Formula  Space group  System  Method  Calculated band gap [eV]  experiment
InMnGaF6  P312  -3% biaxial strain in the (0001) plane  GW (G0W0@r²SCAN)  5.89  -
Al2SSe2  #109  -  r²SCAN  3.14  -
KBa2TaO5  Immm  -  DD-RSH-CAM  6.18  -
NbPtGa  F-43m  -  HSE06  1.09  -
BaMg2O3  Immm  -  DD-r²SCANH  6.05  -
Fe2CoGe  #123  (100)-plane biaxial strain: +0.5%  HISS  0.00  -
SrLa2Te2F4  #139  -  optPBE-vdW  0.93  -
TaNO  C2/m  -  HSE06  3.42  band gap 2.03 eV (powder, optical)
wurtzite SiGe  P63mc  at 1 GPa  r²SCAN  0.64  Si0.5Ge0.5 (alloy, amorphous): optical gap 1.43 eV (film, hydrogenated a-Si,Ge:H, about 50 at.% Ge, magnetron sputtered, Tauc plot)
Ga4BAs5  #119  [100] axis strained by +2%, remaining dimensions unchanged  HSE06  1.04  -
In6P4SbAs  #8  (010)-plane biaxial strain: -1.5%  LDA  0.00  -
K2ScInO4  P2/m  -  evGW0@r²SCAN  5.04  -